Computed values

Sn2GeSi5 (Amm2) / DFT (LDA) / compression modulus: 77 GPa
NaLiTaNbO6 (R3) / SevenNet-l3i5 (machine-learned potential) / compression modulus: 89 GPa
ordered GaAs$_{0.2}$Sb$_{0.8}$ (R3m) / PET-OMAD-S (machine-learned potential) / compression modulus: 51 GPa
titanium niobium silicide TiNbSi$_{4}$ (F222) / PET-MAD-S 1.6 (machine-learned potential) / compression modulus: 147 GPa
Mn-Co-Ni compound Mn$_{2}$CoNi (P4/mmm) / MACE-MPA-0 (machine-learned potential) / compression modulus: 161 GPa
CHf$_{2}$N (P4/mmm) / DFT-r2SCAN / compression modulus: 265 GPa
SSe$_{2}$Y$_{2}$ (P$\bar{6}$m2) / DFT-PBE / compression modulus: 56 GPa
lanthanum yttrium tantalum oxide LaY$_{5}$Ta$_{2}$O$_{14}$ (C2/m) / MACE-MPA-0 (machine-learned potential) / compression modulus: 128 GPa
Mg2ZnHgSTe3 (Pmm2) / DFT-PBEsol / compression modulus: 43 GPa
ordered In$_{0.5}$GaAl$_{0.5}$O$_{3}$ (Cm) / SevenNet-0 (machine-learned potential) / compression modulus: 145 GPa
Pd-Pt-Ni compound Pd$_{2}$PtNi$_{12}$ (C2/m) / EAM (force field) / compression modulus: 174 GPa
tungsten carbide W$_{6}$C$_{5}$ (C2/m) / PET-OMat-S (machine-learned potential) / compression modulus: 349 GPa
pyrite-type tin dioxide / rigid-ion Morse (force field) / compression modulus: 230 GPa; vs expt.: bulk modulus 252 GPa (powder, multi-anvil X-ray diffraction)
Ge$_{2}$Ni$_{3}$PdSi$_{2}$ (Pm) / PET-OMat-S (machine-learned potential) / compression modulus: 142 GPa
Ru-Rh-Co-Al compound Ru$_{2}$RhCoAl$_{4}$ (P4/mmm) / DFT-PBE / compression modulus: 196 GPa
ordered In$_{0.25}$Ga$_{0.75}$As$_{0.5}$Sb$_{0.5}$ (Fmm2) / DFT-PBE / compression modulus: 49 GPa
ordered PbGe$_{0.5}$Si$_{4.5}$C$_{6}$ (P3m1) / PET-MAD-S 1.6 (machine-learned potential) / compression modulus: 195 GPa
strontium calcium aluminum oxide SrCa$_{3}$Al$_{6}$O$_{13}$ (R3m) / rigid-ion Morse (force field) / compression modulus: 93 GPa
BiSbSe$_{2}$Te (R3m) / PBE+D3(BJ) / compression modulus: 40 GPa; vs expt.: BiSbSe2Te (alloy, R-3m): bulk modulus 46.5 GPa (high-pressure X-ray diffraction)
SnSi2GeO8 (Pmmm) / MACE-MPA-0 (machine-learned potential) / compression modulus: 221 GPa
Al5GaAs6 (P31m) / PET-MAD-S 1.6 (machine-learned potential) / compression modulus: 68 GPa
Mo-Re compound Mo$_{2}$Re (Fmmm) / PET-OMat-S (machine-learned potential) / compression modulus: 277 GPa
ordered CdSnAs$_{1.5}$P$_{0.5}$ (C2) / PET-OMat-S (machine-learned potential) / compression modulus: 48 GPa
ordered Zn$_{0.25}$Cd$_{0.75}$S (P$\bar{4}$3m) / PET-OMat-S (machine-learned potential) / compression modulus: 57 GPa
Ge$_{3}$PbSi$_{2}$ (I$\bar{4}$m2) / DFT-PBE / compression modulus: 56 GPa
ordered Sn$_{0.125}$Ge$_{0.125}$Si$_{0.75}$ (Cm) / GFN1-xTB (tight binding) / compression modulus: 84 GPa
Ba-Sr-Ca compound BaSr$_{2}$Ca$_{15}$ (C2/m) / MACE-MPA-0 (machine-learned potential) / compression modulus: 16 GPa
ordered InAlSe$_{0.5}$S$_{2.5}$ (C2) / PET-MAD-S 1.6 (machine-learned potential) / compression modulus: 88 GPa
In6SbAs4P (Cm) / DFT-PBEsol / compression modulus: 54 GPa
AuCu3-type YIn3 (Pm-3m) / DFT-PBE / compression modulus: 54 GPa
hafnium tungsten nitride HfWN$_{2}$ (P$\bar{6}$m2) / MACE-MPA-0 (machine-learned potential) / compression modulus: 190 GPa
Al5GaP3As3 (P31m) / SevenNet-0 (machine-learned potential) / compression modulus: 78 GPa